DFT results

With HSE12s, we obtain for LaMnSi3 in No. 107 a N(E) within ~0.2 eV of EF of 0.297 states/eV per atom, an elastic modulus C11 of 218.8 GPa, an elastic modulus C12 of 49.00 GPa, an elastic modulus C13 of 61.37 GPa, an elastic modulus C33 of 180.7 GPa and an elastic modulus C44 of -62.86 GPa.
Calculations on BrMgPSe2 in No. 12 with r2SCAN meta-GGA (remark: doubtful) yield an average electron effective mass of 0.36 mₑ.
With rev-vdW-DF2, we obtain for Al2BaSe2Te2 in No. 66 a calculated minimum direct energy gap of 2.426 eV.
With HSE06 hybrid DFT, we obtain for Ag2Ga2LaSr in No. 164 (remark: doubtful: it relaxed to a cell whose proportions differ from the given one's by over 8%) a volume of 25.4 Å^3/atom.
Calculations on ordered Sc2Te2.5Se0.5 in No. 5 with r2SCAN meta-GGA yield a formation energy of -1.49 eV per atom.
Calculations on AsAu2Cs3KP in No. 6 ((001) plane strained biaxially by +2%) with r2SCAN meta-GGA yield a volume of 35.2 Å^3/atom.
With r2SCAN meta-GGA, we obtain for Hf3NbC2N2 in P-6m2 a phonon resistivity ρph perpendicular to c at T = 300 K of 32.90 micro-ohm cm, a ρc (phonon-limited, 300 K) of 32.21 micro-ohm cm, an EPC constant λ of 0.392 and a conduction-electron mean free path at 300 K of 7.001 nm.
Calculations on CaAuSb in P63mc (-1.2% uniaxial strain along [1-100]) with GAM (remark: doubtful: this method may have relaxed the cell to another structure than the given one) yield a volume of 27.2 Å^3/atom. When unstrained CaAuSb (P63/mmc) is measured, the volume is 23.85 Å³/atom (diffraction).
With r2SCAN meta-GGA, we obtain for FLaTe in No. 187 (remark: without LO-TO splitting) an ω_max(Γ) of 254 cm^-1.
Calculations on Cu2KNaSe2 in No. 164 with r²SCANh yield a calculated E_gap of 1.19 eV.
With HSE06 hybrid DFT, we obtain for La4Y4Bi3Sb in I4mm a N(E) within ~0.4 eV of EF of 0.660 states/eV per atom and a ΔH_mix relative to LaYBi (P4/nmm) and LaYSb (P4/nmm) of 1.168 meV/atom.
With DD-r²SCANH, we obtain for CaFHO in No. 160 ((0001) plane strained biaxially by -0.8%) a calculated E_gap of 9.67 eV.
With r2SCAN meta-GGA, we obtain for Ti3S in Cmcm a N(E) within ~0.2 eV of EF of 0.679 states/eV per atom.
Calculations on CoRu7 in No. 225 with r2SCAN meta-GGA yield a compression modulus of 325 GPa.
With DFT-LDA, we obtain for Na2NbO4Tl in No. 121 a directionally averaged hole effective mass (harmonic mean) of 1.892 mₑ, an elastic modulus C11 of 109.3 GPa, an elastic modulus C12 of 37.05 GPa, an elastic modulus C13 of 39.32 GPa and an elastic modulus C33 of 55.44 GPa.
Calculations on AgBaGaZn2 in No. 44 (at 4 gigapascals) with WC yield a N(E) within ~0.2 eV of EF of 0.490 states/eV per atom.
Calculations on AuCdCuSnTe4 in No. 82 with DFT (PBEsol) yield a lowest optical phonon frequency at Γ (imaginary shown as negative) of 28.48 cm^-1.
With TM, we obtain for ZrAuGe2 in P4/mmm a formation energy of -0.49 eV per atom.
With MACE-MPA-0 (machine-learned potential), we obtain for copper aluminum oxide (CuAlO2) in No. 122 a volume of 11.3 Å^3/atom. Experimentally, CuAlO2 (R-3m) has a volume of 10.04 Å³/atom (diffraction).
Calculations on Cl6Cs2InLi in No. 164 with DD-r²SCANH+SOC yield a calculated minimum direct energy gap of 7.171 eV.
Calculations on WReS4 in P-6m2 with HSE06+D3(BJ) (remark: doubtful: the run may have ended in a false, metastable or unconverged electronic or spin state) yield a lowest optical phonon frequency at Γ (imaginary shown as negative) of 36.12 cm^-1.
Calculations on tantalum disilicide (TaSi2) in No. 63 with DFT (PBEsol) yield a volume of 14.7 Å^3/atom. In the lab, TaSi2 (P6422) shows a volume of 14.47 Å³/atom (diffraction).
With r2SCAN meta-GGA, we obtain for MgO8S2Sr in No. 164 a volume of 13.1 Å^3/atom.
Calculations on NaBaAgVSe4 in I-4 with MGGAC yield a magnetic moment of 0.12 μB/atom.
Calculations on Cd2MgO3SZn in No. 6 (+1.6% uniaxial deformation along [010], cell otherwise fixed) with HSE06 hybrid DFT yield a calculated E_gap of 1.77 eV.
With r²SCAN+SOC, we obtain for Al2In in No. 139 a volume of 19.3 Å^3/atom.
With v2-sregTM, we obtain for LaSi3Zr in No. 194 (at the lattice parameters of LaTaSi3) a N(E) within ~0.2 eV of EF of 0.244 states/eV per atom.
With MS-PBEl, we obtain for Mg2AlBiO6 in R3 a volume of 11.0 Å^3/atom.
Calculations on ordered Ta0.5Nb0.5Mo in No. 225 with SevenNet-l3i5 (machine-learned potential) yield a volume of 17.0 Å^3/atom.
Calculations on Mg3STe2 in Imm2 with PET-OMAD-S (machine-learned potential) yield a lowest optical phonon frequency at Γ (imaginary shown as negative) of 48.74 cm^-1.
With DFT (PBEsol), we obtain for wurtzite cadmium selenide (remark: doubtful) a mean κ_lat (T = 300 K) of 7.313 W/m-K, a lattice contribution to the thermal conductivity normal to the c axis at 300 K of 6.987 W/m-K, a c-axis lattice thermal conductivity at 300 K of 7.963 W/m-K and an average lattice thermal conductivity of the isotopically pure crystal at 300 K of 7.499 W/m-K. Experiment gives it a thermal conductivity of 4.53 W/(m K) (295 K), a thermal conductivity of 6.2 W/(m K) (hexagonal, point group 6mm, single crystal, in the basal plane, 293 K) and a thermal conductivity of 6.9 W/(m K) (hexagonal, single crystal, along c, undoped).
With PET-OMat-S (machine-learned potential), we obtain for ordered Ga0.25Al0.75N in No. 156 (at 15 gigapascals) a volume of 10.2 Å^3/atom.